Calculations on Rb2PdC2 (P-3m1) (under -0.75% of biaxial strain in the (0001) plane) with PBE yield a calculated largest gap near EF of 1.565 eV and a calculated highest occupied to lowest unoccupied eigenvalue gap of 1.565 eV. When Rb2PdC2 (P-3m1) is measured, the optical gap is 2.77 eV (at the absorption edge's inflection point, at an unstated temperature, by diffuse reflectance, on a powder).
Calculations on a phosphorus atom occupying a selenium lattice site (site 1 of 2) in tetragonal ordered K0.5Na0.5LiSe (P4mm, tetragonal) (doped with 12.5% phosphorus and biaxially strained by +1% in the (001) plane) with RPBE+D3 yield a calculated largest gap near EF of 1.696 eV and a calculated highest occupied to lowest unoccupied eigenvalue gap of 0.000 eV.
Calculations on a silicon atom occupying a germanium lattice site in orthorhombic BaHgGeSe4 (Ama2, orthorhombic) (sublattice concentration 1/4) with HSE06@PBE yield a calculated largest gap near EF of 2.201 eV and a calculated highest occupied to lowest unoccupied eigenvalue gap of 2.201 eV. When undoped BaHgGeSe4 (orthorhombic, Ama2) is measured, the band gap is 2.49 eV.
Calculations on a neutral O vacancy in BeSO4 (I-4) (30-atom cell) with PBE0 yield a calculated largest gap near EF of 8.016 eV and a calculated highest occupied to lowest unoccupied eigenvalue gap of 8.016 eV.
With HSE06@PBE, we obtain for neutral interstitial nitrogen in monoclinic Ge2SiN4 (Cc, monoclinic) (28-site supercell) (remark: doubtful) a calculated largest gap near EF of 1.501 eV.
Calculations on Sb substituting for Ge in HfGeO4 (Cmmm) (under -0.8% of biaxial strain in the (010) plane (on the ordered crystal's own axes), 1 in 4) with PBE yield a calculated largest gap near EF of 1.663 eV and a calculated highest occupied to lowest unoccupied eigenvalue gap of 0.000 eV.
Calculations on Ti substituting for In (next to 2 As and 2 P) in In2Ga4PAs5 (Pm) (1 in 4) with PBE yield a calculated largest gap near EF of 0.306 eV and a calculated highest occupied to lowest unoccupied eigenvalue gap of 0.000 eV.
With revPBE, we obtain for a neutral Sc vacancy (site 2 of 2) in Sc4InGaN6 (C2/m) (24-atom cell) (remark: doubtful: the moment doesn't fit the electron count, so bands are partly filled on this k-mesh) a calculated largest gap near EF of 1.248 eV and a calculated highest occupied to lowest unoccupied eigenvalue gap of 0.000 eV.